Ga$_2$Al$_2$NAs$_3$ (#38) | PBEsol | density 4.658 g/cm^3 | nearest-neighbor distance averaged over all atoms 2.214 Å | lattice constant a 3.743 Å | unit-cell parameter b 7.644 Å | lattice parameter c 10.77 Å | average of the 4 shortest interatomic distances from the N site 2.085 Å
LaYSc$_2$O$_6$ (#164), under biaxial strain of +3% in the (10$\bar{1}$0) plane, other dimensions fixed | LDA | computed min. direct gap 2.962 eV
Ga$_2$Al$_2$NSb$_3$ (#6) | PBEsol | ΔH$_f$ 0.0 eV per atom
berlinite-type boron phosphate | WC | computed min. direct gap 7.383 eV
WSSe, two-dimensional crystal | PBEsol | ΔH$_f$ -0.7 eV per atom
InS (indium monosulfide) (#194), P = 2 GPa | PBE+D3(BJ) | lattice constant a 3.825 Å | lattice parameter c 15.73 Å | density 4.892 g/cm^3 | nearest-neighbor distance averaged over all atoms 2.513 Å | average of the 3 shortest interatomic distances from the S site 2.513 Å [experiment: InS (Pnnm) at ambient pressure: density = 5.18 g/cm³]
Na$_6$ZnGa$_2$ (#12) | PBE | V/N 27 Å3/atom
SrNiGe$_2$O$_6$ (#15) | PBE+U | ΔH$_f$ -2.3 eV per atom
ordered WS$_{0.25}$Se$_{1.75}$ (#6) | PBE+D3(BJ) (remark: doubtful: the k-points may have missed a band edge, or a crossing of bands) | computed band gap E$_g$ 0.9 eV
AuGaGeSe$_4$ (#82), strained +6.75% in shear between [001] and [100] | LDA | computed min. direct gap 0.314 eV
GeBiSbTe4, sheet, +2% uniaxial strain in its plane, at right angles to a shortest lattice vector | PBE | ionization potential 5.0 eV
HfTa$_4$NbC$_6$ (#156), under uniaxial strain of -1.2% in the [11$\bar{2}$0] direction | PBEsol | V/N 11 Å3/atom
Os2B3C (Pmn21) | r²SCAN+rVV10 (remark: doubtful: it includes the strain energy of another functional's geometry) | ΔH$_f$ 0.2 eV per atom
Hf$_2$TaC$_3$ (#164) | PBEsol | density 13.53 g/cm^3 | nearest-neighbor distance averaged over all atoms 2.260 Å | lattice constant a 3.213 Å | lattice parameter c 7.882 Å | average of the 6 shortest interatomic distances from the Ta site 2.239 Å
ordered In$_{0.75}$Ga$_{0.25}$P (#215), -2.4% (111) biaxial strain | PBE | electron effective mass m* 0.06 mₑ
TiTa$_2$Al$_9$ (#69) | EAM (force field) | modulus of rigidity (Hill average) 15.43 GPa | Young's modulus E in the Hill approximation 41.85 GPa
AgCuCl2 (P3m1) | AM05 (remark: without LO-TO splitting) | top zone-centre optical mode 248 cm⁻¹
V$_2$O$_3$ (vanadium sesquioxide) (#166), P = 8 GPa | PBEsol | V/N 15 Å3/atom [experiment: V2O3 (R-3c) at ambient pressure: volume = 9.88 Å³/atom (diffraction)]
palladosilicide (palladium silicide) | PBEsol | density of electronic states g(E) within roughly 0.2 eV on either side of the Fermi level 0.224 states/eV per atom
Pt₃TeSSe₄, 2D slab, +1.6% uniaxial strain along a shortest lattice vector, other dimensions held | PBEsol | nearest-neighbor distance averaged over all atoms 2.480 Å | z$_{max}$ − z$_{min}$ of the atomic positions 2.894 Å | shortest bond length from Pt to its first coordination sphere 2.394 Å | d$_{max}$ from Pt to its first coordination shell 2.636 Å
rock-salt magnesium selenide | rSCAN | V/N 20 Å3/atom
ordered In$_{0.5}$Al$_{0.5}$N (#156), +1% (11$\bar{2}$0) biaxial strain | PBEsol | computed band gap E$_g$ 0.8 eV [experiment: In0.5Al0.5N (alloy, wurtzite, P63mc): optical gap = 2.56 eV (film, sputtered on sapphire, degenerate n-type 10^20-10^21 cm-3, Burstein-Moss shifted)]
LiBSe2 (P3m1), +1.5% biaxial strain in the (0001) plane | MACE-MPA-0 (machine-learned potential) | V/N 19 Å3/atom
ordered PbS$_{0.5}$Se$_{0.5}$, two-dimensional crystal | LDA (remark: doubtful) | E$_{vac}$ − E$_{CBM}$ 3.4 eV